First-principles data

r2SCAN meta-GGA run on Co2Ni2SiGe (Pm), neutral Ni vacancy (next to 5 Co, 3 Ge, 3 Ni and 2 Si), 24-atom cell, from the pure elements (remark: doubtful: it includes the strain energy of another functional's geometry) finished: formation energy E_f = 1.3 eV
DFT (PBE) run on ordered TiSi0.5Ge0.5 (#12) finished: shortest nearest-neighbor distance = 2.615 angstrom
PET-OMat-S (machine-learned potential) run on ordered Ta0.5Nb0.5C (#187) (remark: without LO-TO splitting) finished: highest phonon wavenumber at q = 0 (without LO–TO splitting) = 660 cm^-1
DFT-LDA run on Ta3N5 (Cmcm), (001) surface, 5.2 Å film finished: ionization potential = 5.6 eV [observed: Ta3N5 (orthorhombic, Cmcm): ionisation energy = 6.2 eV (nanostructure, UPS)]
DFT (PBEsol) run on Re2MoO9 (#65), P_O (site 4 of 4), 1-in-18 replacement finished: unit-cell parameter a = 7.328 angstrom, b = 12.84 angstrom, c-axis lattice parameter = 3.954 angstrom, mean dopant-site bond length (CN = 2) = 2.141 angstrom, atomic volume change ΔΩ/Ω0 = 5.020 %
DFT (PBEsol) run on MoW3S8 (R3m), sheet, 1 layer finished: ionization potential = 5.8 eV
DFT (PBE) run on W2Mo (001) surface (#139), 14.2 Å thick film finished: surface energy per unit area = 4.2 J m⁻²
PET-OMAD-S (machine-learned potential) run on Ga3NAs2 (11-20) surface (#156), 7.4 Å thick film finished: surface energy per unit area = 0.3 J m⁻²
vdW-DF-cx run on 2H-WTe2 (#194), atomically thin sheet, 3-layer finished: ionization potential = 4.8 eV
MACE-MPA-0 (machine-learned potential) run on IrNiSi2 (Pmm2) finished: lowest optical phonon frequency at Γ (imaginary shown as negative) = 108.5 cm^-1
DFT (PBEsol) run on Li3GaAl2O6 (#12) finished: average bond length from Al to its 6 closest atoms = 1.925 angstrom
DFT-LDA run on ordered MgS0.75Te0.25 (#38) finished: cell volume per atom = 25 Å³/atom